Simulation summary

Ag2CdSiTe4 (No. 121) was studied in DFT-LDA (remark: doubtful: it includes the strain energy of another functional's geometry), where its formation energy equals -0.1 eV atom⁻¹.
Ba2OTe (P4/nmm) was studied in DFT (PBEsol), where its B_0 equals 39 GPa.
Within DFT (r2SCAN), In3Al2SbS6 (No. 12) is found to have a D_calc of 4.462 g cm⁻³, a mean nearest-neighbor separation of 2.631 Å, a cell length a of 6.419 Å, a lattice constant b of 11.05 Å, a cell length c of 7.769 Å and a β angle of the conventional unit cell of 105.7 deg.
Within DFT (r2SCAN), Hf4AsN2S (No. 187) (in the Hf4AuN2S lattice) is found to have a ρ(300 K) of 45 micro-ohm cm.
In the lab, LaIrGe (I41md) shows a band gap of 0 eV (tI12 (LaPtSi), a metal, no gap). the lanthanum iridium germanide LaIrGe (No. 109) was studied in hybrid DFT (HSE06), where its calculated band-gap energy equals 0.0 eV.
Within DFT (r2SCAN), the zinc bromide ZnBr3 (No. 5) is found to have a lowest ω_opt(Γ) (< 0 if imaginary) of 34.83 cm⁻¹, a direction-averaged optical dielectric constant of 3.525 and a long-wavelength refractive index n_∞ averaged over polarisation directions of 1.877.
Within DFT (r2SCAN), the Nb-Os-Bi compound NbOsBi (No. 216) (in the NbOsSb lattice) is found to have a calculated E_g^dir of 1.798 eV.
In the lab, SiSe2 (Ibam) shows a volume of 28.25 Å³/atom (diffraction). SiSe2 (No. 122) was studied in PET-OMAD-S (machine-learned potential), where its average volume per atom equals 25 Å^3/atom.
Within DFT (PBEsol), CSi5 (No. 119) (remark: doubtful: two programs disagree under PBEsol; metallic, and in good metals electrons carry most of the heat; the lattice part leaves out scattering by electrons, so may be too high) is found to have a lattice thermal conductivity in the c direction at 300 K of 31.54 W m-1 K-1.
SrAu2GeS2Se2 (No. 5) was studied in TASK, where its conduction-band effective mass equals 0.64 m_e.
Within DFT (PBEsol), Y4Te3 (R-3m) is found to have a density of states within about 0.2 eV of the Fermi energy of 0.626 states/eV per atom, a G_Hill of 28.44 GPa, an E_VRH of 73.66 GPa, a second-order elastic constant C11 of 97.05 GPa, a second-order elastic constant C12 of 26.54 GPa and a second-order elastic constant C13 of 51.40 GPa.
TiVRhGa (F-43m) was studied in OFR2, where its net spin moment equals 0.7 μ_B/atom.